Formula; Symmetry; Case; measured; Functional; Remark; Result
Th₂N₂Se; I4/mmm; point defect Br_Se, on 1 of 5 sublattice sites; -; DFT (r2SCAN); doubtful; substitution energy 1.21 eV
RbYCdAs₂; Cmc2₁; -; -; DFT (r2SCAN); -; calculated band gap 1.12 eV
ordered ZnSe₀.₅Te₀.₅; P3m1; (11-20) face, 6.2 Å slab; -; hybrid DFT (HSE06); -; electron affinity (EA) 3.15 eV
Ba₃GaN₃; P6₃/m; (0001) face, 8.5 Å slab; -; PBE0@PBE; -; calculated band gap 2.16 eV
nickel monosilicide; -; (001) slab, ≈11 Å thick, Ni → Co substitution at the outermost Ni sites; -; DFT-PBE; -; average DOS within approximately ±0.2 eV of the Fermi level 0.361 states/eV per atom
Ag₂Cr₃Se₆Te; P-62m; -; -; DFT-PBEsol; -; "density ρ 7.079 g/cm3; nearest-neighbor distance averaged over all atoms 2.476 Å; cell length a 5.595 Å; cell parameter along the c axis 8.422 Å; mean nearest-neighbour (NN) distance of selenium for a coordination number of 3 2.402 Å"
ordered Zn₀.₂₅Cd₀.₇₅S; P-43m; -; -; PBEsol+D3(BJ); -; calculated band gap 1.46 eV
TaSnS₄; P2/m; two-dimensional (2D) nanosheet, thickness 1 layer; -; optB88-vdW; -; cleavage energy 0.44 J/m²
InGa4P5; Imm2; (100) surface, 5.9 Å film; -; DFT-PBE; -; surface energy 0.74 J/m²
PtPdZn₂; Pmmm; (1 1 0) face, 6.6 Å slab; -; DFT-PBEsol; -; average DOS within approximately ±0.2 eV of the Fermi level 0.351 states/eV per atom
PdSn4; Ccce; (001) surface, 9.6 Å film; -; DFT (r2SCAN); -; average DOS within approximately ±0.2 eV of the Fermi level 0.443 states/eV per atom
Hf₃Ru₃BiAs₂; P3; neutral point defect V_Hf, 27-atom supercell; -; DFT-PBEsol; -; average DOS within approximately ±0.4 eV of the Fermi level 0.432 states/eV per atom
zinc(II) oxide; F-43m; (1 1 0) face, 8.1 Å slab; ZnO (wurtzite, P63mc): electron affinity 4.35 eV; DFT (LDA); -; electron affinity (EA) 5.06 eV
ordered Hf₀.₅Ti₀.₅GeSi; F222; -; -; DFT (r2SCAN); -; "cell length a 5.015 Å; cell parameter along the b axis 8.590 Å; cell parameter along the c axis 8.850 Å"
PtNiAl₂; Pmmm; (1 1 0) face, 10.6 Å slab; -; DFT-PBE; -; work function φ 4.78 eV
ordered K₀.₅Na₀.₅MgAs; P4mm; neutral point defect V_K, 24-atom supercell, referenced to the pure elements; -; PET-OMat-S (machine-learned potential); -; E_form 1.54 eV
ordered Na₀.₅Li₀.₅AlO₂; C2/m; point defect Ba_Na, on 1 of 4 sublattice sites; -; DFT-PBEsol; doubtful; "total magnetization of the cell 0.278 μ_B; largest atomic spin magnetic moment 0.012 μ_B"
orthorhombic ruthenium diboride; -; (1 0 0) face, 14.2 Å slab; -; DFT-PBEsol; -; average DOS within approximately ±0.2 eV of the Fermi level 0.262 states/eV per atom
Al2TeS; -; sheet; -; WC; doubtful; electron affinity (EA) 3.87 eV
ordered MoS₁.₅Se₀.₅; P3m1; point defect Cl_S (site 1 of 3), on 1 of 12 sublattice sites; MoS1.5Se0.5 (alloy, P63/mmc): optical gap 1.79 eV (1 layer, photoluminescence); GFN1-xTB (tight binding); doubtful: it relaxed to a cell whose proportions differ from the given one's by over 8%; "calculated largest spacing between adjacent energy levels near the Fermi level 0.431 eV; calculated E_gap (HOMO-LUMO) 0.000 eV"
AgCuF₄; P2₁/c; (0 0 1) face, 8.0 Å slab; -; DFT-PBE; doubtful: it includes the strain energy of another functional's geometry; surface energy 0.08 J/m²
Cd₆S₃TeSe₂; P31m; -; -; HSE03; -; calculated band gap 1.24 eV
potassium hexafluoroplatinate; P-3; neutral point defect Fᵢ, 27-atom supercell, referenced to the pure elements; -; DFT-PBEsol; -; E_form 0.71 eV
Ga3As2Sb; C2; -; -; DFT-PBEsol; -; "cell length a 12.98 Å; cell parameter along the b axis 5.799 Å; cell parameter along the c axis 8.235 Å; density ρ 5.429 g/cm3; nearest-neighbor distance averaged over all atoms 2.483 Å; conventional-cell β 108.4 deg"